DFT results

compound & space group & system & functional & remark & work function [eV] & observed \\
\hline
2H-niobium disulphide & - & ultrathin sheet, layer count 4 & DFT (LDA) & - & 6.3 & - \\
Sn2TeSSe2 & P2/m & sheet, 2 layers & PBE+D3(BJ) & - & 5.3 & - \\
alpha-lanthanum carbide(1 0 0) slab & - & slab thickness = 3.9 Å & DFT-PBEsol & - & 3.1 & - \\
rhombohedral Ti4C3N(11-20) slab & R-3m, No. 166 & slab thickness = 4.5 Å & DFT-PBEsol & - & 3.9 & - \\
hexagonal AlCu(11-20) slab & P-6m2, No. 187 & slab thickness = 9.8 Å & DFT-PBE & - & 4.0 & - \\
rhombohedral CdGeSe2 & R3m, No. 160 & ultrathin sheet, layer count 4 & DFT-r2SCAN & doubtful & 6.3 & - \\
rhombohedral Ti2CN(10-10) slab & R-3m, No. 166 & slab thickness = 5.2 Å & DFT-PBEsol & - & 4.0 & - \\
GeAs & - & Al substituting for Ge (site 3 of 3) in a sheet, 8.33% Al & DFT-PBEsol & - & 5.3 & - \\
tetragonal CoAl2(0 0 1) slab & I4/mmm, No. 139 & slab thickness = 12.4 Å & DFT-PBEsol & - & 3.2 & - \\
dhcp Al & P63/mmc & (0001) surface, 16.5 Å film & DFT (LDA) & - & 4.2 & Al (fcc, Fm-3m): work function = 4.08 eV \\
cubic Li2AgAl(1 1 0) slab & F-43m, No. 216 & slab thickness = 8.8 Å & DFT-PBEsol & - & 4.0 & - \\
1T-TiSe2 & P-3m1 & sheet, 1 layer & DFT-PBE & - & 5.3 & - \\
hexagonal ferrous selenide(10-10) slab & P6_3/mmc, No. 194 & slab thickness = 12.9 Å & DFT (LDA) & - & 4.9 & FeSe (P4/nmm): work function = 5.05 eV (on the (001) face, by laser photoemission, on a cleaved crystal) \\
iridium dioxide & - & thin (100)-oriented layer, film thickness ~11 Å & RPBE & - & 5.9 & - \\
HgSiCSe & - & neutral Se-on-Si antisite in a sheet, under +1.5% of biaxial strain in its plane, 36-atom cell & DFT-PBE & doubtful & 4.1 & - \\
β-antimony(III,V) oxide(1 0 0) slab & - & slab thickness = 8.7 Å & DFT-PBEsol & - & 5.4 & - \\
monoclinic HfNbS4 & P2/m, No. 10 & ultrathin sheet, 1-layer slab & DFT-PBEsol & - & 5.4 & - \\
CoNiSi2 & P21 & (001) surface, 17.9 Å film & DFT-PBE & - & 4.8 & - \\
monoclinic TiMoNi4(1 1 0) slab & C2/m, No. 12 & slab thickness = 10.1 Å & DFT-PBE & - & 3.9 & - \\
SnCuO2 & P4mm & sheet, 2 layers & DFT-r2SCAN & - & 5.2 & - \\
Ca2AgZn & Amm2 & (010) surface, 8.1 Å film & DFT-PBEsol & - & 3.2 & - \\
LaY & R-3m & (10-10) surface, 4.2 Å film & DFT-PBE & - & 3.0 & - \\
hcp Ru & P63/mmc & (10-10) surface, 14.0 Å film & DFT-PBE & - & 4.8 & work function = 4.6 eV (single crystal, (10-10) face, recommended from several methods) \\
monoclinic molybdenum diphosphide(1 0 0) slab & C2/m, No. 12 & slab thickness = 7.4 Å & DFT (LDA) & - & 4.8 & - \\
orthorhombic WCu(0 0 1) slab & Cmme, No. 67 & slab thickness = 8.0 Å & DFT-PBEsol & - & 5.5 & - \\
TiNiSi2 & Pmn21 & (100) surface, 9.5 Å film & DFT (LDA) & - & 4.5 & - \\
fcc elemental silver(1 1 0) slab & - & slab thickness = 11.7 Å & RPBE+D3 & - & 4.0 & work function = 4.5 eV (single crystal, (110) face) \\
W2MoSi6 & C222 & (001) surface, 13.2 Å film & DFT-PBEsol & - & 4.3 & - \\
hexagonal TaPbSe2(11-20) slab & P-6m2, No. 187 & slab thickness = 3.5 Å & DFT-PBE & - & 4.4 & - \\
monoclinic BaNi2As2(0 1 0) slab & C2/m, No. 12 & slab thickness = 8.4 Å & DFT-PBE & - & 3.8 & - \\
manganese monophosphide & - & thin (100)-oriented layer, ~8 Å thick, outermost P replaced by As & DFT-PBE & - & 4.6 & - \\
Sn2Ge2S4Te3Se & - & ultrathin sheet & rev-vdW-DF2 & doubtful & 5.5 & - \\